DFT results

AsSb3Te3 (R3m) was studied in r²SCAN+rVV10, where its magnetic moment equals 0.00 μB per atom.

the BiInS2(101) surface (P21/m) was studied in r²SCAN+rVV10, where its surface formation energy equals 0.57 J m-2.

Within r²SCAN, harmonic, AgDyO2 (R-3m) is found to have a lowest zone-center optical phonon frequency from r2SCAN (imaginary modes shown as negative) of 79 cm-1, a highest Γ-point phonon frequency without LO-TO splitting (r2SCAN) of 614 cm-1, a r2SCAN frequency of the softest cell-doubling mode (imaginary shown as negative) of 22 cm-1, a largest imaginary phonon frequency (r2SCAN, given as negative, 0 if none) of 0 cm-1, a maximum phonon energy ħω_max (r²SCAN) of 654 cm-1 and an avg. phonon freq. (DFT, r2SCAN) of 269 cm-1.

Within r²SCAN, a dilute Ca solute in HfTa5C5 (C2/m) is found to have a Ca solution energy E_sol of 1.02 eV, a Ca solution enthalpy at saturation of 1.02 eV and a Ca-induced volume change per dopant atom of 7.4 Å^3.

Within r²SCAN+U, HfLi16Mn7O48Te8 (R3) is found to have a G-modulus of 114 GPa and an elastic modulus of 275 GPa.

Within r²SCANh, O32PbTi7Zn16 (C2/m) is found to have a computed band gap of 2.93 eV.

Within r²SCAN, C48Mg31Zr (Cm) is found to have a magnetic moment of 0.00 μB per atom.

Within r²SCAN, scandium vanadate (P2/c) is found to have a computed E_g^dir of 2.37 eV. When ScVO4 (I41/amd) is measured, the optical gap is 3.49 eV (77 K, lowest band of the luminescence excitation spectrum).

Within r²SCAN+rVV10, the BGa3N20O56(100) surface (I-4) is found to have a surface formation energy of 0.22 J m-2.

Mo8O32TiZr3 (C2) (gap: own, wavelength: 589, thickness: 500) was studied in r²SCAN with independent particles and r²SCANh's gap, where its variation of the optical absorption onset with polarisation equals 0.13 eV, its α at λ = 589 nm equals 0.00 per μm, its photovoltaic efficiency limit for an absorber thickness of 500 nm equals 0.0 %, its independent-particle electronic dielectric constant equals 5.04 and its Abbe number V_d equals 20.4.

The (01-11) surface of MgZn4Te5 (P3m1) was studied in r²SCAN, where its surface formation energy equals 0.35 J m-2.

Within r²SCAN, Mn4P2Sc (P42/mnm) is found to have a ρ_calc of 5.73 g/cm^3, an energy relative to competing phases of 40 meV per atom, a cohesion energy of 4.09 eV per atom and a total DOS at the Fermi energy of 0.52 per eV per atom.